Mn2Zr5N8 (I4/mmm, no. 139) by r²SCAN → maximum local magnetic moment 3.74 μB, spontaneous magnetization 0.52 T, magnitude of the spin polarization at the Fermi level 21 %, magnetic energy difference ΔE = E_other − EFM (lowest-energy other order) 103.9 meV per magnetic atom
RhPS (P213, no. 198) by r2SCAN+rVV10 → average volume per atom 15.0 Å3/atom
Ba2ThZrO6 (C2/m, no. 12) by HSE → calculated smallest direct gap 5.68 eV
CuAlTe2 (Pna21) by HSE → calculated smallest direct gap 2.27 eV [measured: CuAlTe2 (I-42d): band gap = 2.06 eV (approximate)]
Sr2CuO3 (Immm, no. 71) by r2SCAN+rVV10 → average volume per atom 14.3 Å3/atom [measured: volume = 14.54 Å³/atom (diffraction)]
Fe3Cr5O12 (R3, no. 146) by r²SCAN → maximum local magnetic moment 3.76 μB, spontaneous magnetization 0.24 T, magnetic energy difference ΔE = E_other − EFM (lowest-energy other order) -177 meV per magnetic atom
Cs2AuICl6 (C2/m, no. 12) by HSE06, on r2SCAN's cells → HSE06 gap pressure coefficient ∂Eg/∂p -49.3 meV per GPa
SrCrF6 (C2/m, no. 12) by r2SCAN+U fit to orders, Monte Carlo → TC from Jij fitted to energies of spin configurations 6 K
LiBO2 (Cmc21, no. 36) by AFQMC on cohesion (against r2SCAN) → ΔE_coh (AFQMC − DFT) -0.02 eV atom⁻¹
Bi2MnGaO6 (C2/c, no. 15) by r2SCAN+U+rVV10 (remark: the magnetic order is undecided) → maximum local magnetic moment 3.34 μB, spontaneous magnetization 0.39 T, magnetic energy difference ΔE = E_other − EFM (lowest-energy other order) 1 meV per magnetic atom
ReMn3B4 (Pm, no. 6) by r²SCAN → net spin moment 0.96 μ_B/atom
MgGa2Te4 (Pc) by r2SCAN+rVV10 → average volume per atom 31.9 Å3/atom
Ra2GdWO6 (P63/mmc, no. 194) by r2SCAN+U → calculated VBM–CBM gap 1.69 eV
LiCa4B3N6 (Im-3m, no. 229) by GGA-PBE → crystal density 2.60 g/cm^3, E_compound − E_competing phases -33 meV per atom, cohesive energy per atom 5.41 eV atom⁻¹ [measured: density = 2.626 g/cm³ (cubic, X-ray density)]
Na3PS4 (I-42m, no. 121) by r2SCAN+rVV10 → formation energy from the elements -1.02 eV atom⁻¹
CsCrCl3 (C2/c) by r2SCAN+U → formation energy from the elements -1.78 eV atom⁻¹
beta-V2O5 by r²SCAN → crystal density 3.71 g/cm^3, E_compound − E_competing phases 24 meV per atom, cohesive energy per atom 5.81 eV atom⁻¹ [measured: V2O5 (Pmmn): cohesive energy = 5.56 eV per atom; V2O5 (rhombic, Pmmn): density = 3.357 g/cm³ (291 K)]
Ta3NbC4 (Pm-3m, no. 221) by r²SCAN → modulus of rigidity (G) 226.8 GPa, Young's modulus 555 GPa
K2Na2PdSe4 (Cmmm, no. 65) by r2SCAN+rVV10 → formation energy from the elements -0.97 eV atom⁻¹
Ra2LaReO6 (Fm-3m, no. 225) by HSE → formation energy from the elements -2.57 eV atom⁻¹
ZrNiAl (P-62m) by GGA-PBE → net spin moment 0.00 μ_B/atom
BaIr2Zn (R-3m, no. 166) by r²SCAN → formation energy from the elements -0.21 eV atom⁻¹
Cs2SnGeBr6 (R3m, no. 160) by HSE → calculated VBM–CBM gap 1.04 eV [measured: Cs2SnGeBr6 (alloy, Pm-3m): band gap = 1.9 eV (diffuse reflectance)]
CsNa5P2 (Immm) by LAK → net spin moment 0.00 μ_B/atom
LaRuAsO (P4/nmm, no. 129) by GGA-PBE → average volume per atom 18.4 Å3/atom
Co2Ni2B (Ibam) by r²SCAN → formation energy from the elements -0.02 eV atom⁻¹
ferroelectric orthorhombic HfO2 by GGA-PBE → crystal density 10.21 g/cm^3, E_compound − E_competing phases 31 meV per atom, cohesive energy per atom 7.65 eV atom⁻¹ [measured: HfO2 (monoclinic, P21/c): cohesive energy = 7.81 eV per atom (atomization enthalpy at 298 K, thermochemical cycle); HfO2 (phase not stated): density = 10.2 g/cm³]
K2MoO4 (C2/m, no. 12) by r²SCAN → bulk modulus K 33 GPa
Hf4CoNi (I422, no. 97) by r²SCAN → calculated VBM–CBM gap 0.00 eV
Ba2Sr2As2Te (P63/mmc) by r2SCAN+rVV10 → crystal density 4.48 g/cm^3, cohesive energy per atom 3.95 eV atom⁻¹
CuPS3 (C2221, no. 20) by GGA-PBEsol → mean linear thermal expansion coefficient at 300 K (full QHA, PBEsol) 12.3 ×10⁻⁶ K⁻¹, fraction of the positive thermal expansion canceled by negative-Grüneisen modes at 300 K (PBEsol) 0.0 %
Li2CaZn5Fe2O10 (P1, no. 1) by r²SCAN → formation energy from the elements -1.86 eV atom⁻¹